[PBE] NiAs-type MnSb (P63/mmc), spins alternating (0001) planes: average volume per atom = 20.0 Å³ per atom; vs lab value: MnSb (P63/mmc): volume = 21.57 Å³/atom (diffraction)
[r2SCAN] AuLi2Sb (F-43m), +2.4% strain along [111], no Poisson relaxation: density of electronic states g(E) within roughly 0.2 eV on either side of the Fermi level = 0.057 states/eV per atom, strain energy = 3.786 meV per atom, uniaxial tensile stress (negative in compression) = 2.808 GPa
[CHGNet 0.3.0 (machine-learned potential)] GaInO3 (R-3), +1% biaxial strain parallel to (0001): average volume per atom = 11.7 Å³ per atom; vs lab value: unstrained GaInO3 (P63/mmc): volume = 11.42 Å³/atom (diffraction)
[PET-OMat-S (machine-learned potential)] BiSbS3, 2D sheet: ΔEf = -0.29 eV/atom
[PBE] A15 IrNb3: density of electronic states g(E) within roughly 0.2 eV on either side of the Fermi level = 0.658 states/eV per atom
[r2SCAN] ZrGeSi2O8 (P3): calculated lowest direct band-gap energy E_dir = 5.305 eV
[PBEsol] Al4InScN6 (Cm), +0.75% biaxial strain parallel to (010): calculated E_gap = 2.82 eV
[PBE] Pr4CoCd (F-43m): ΔEf = -0.17 eV/atom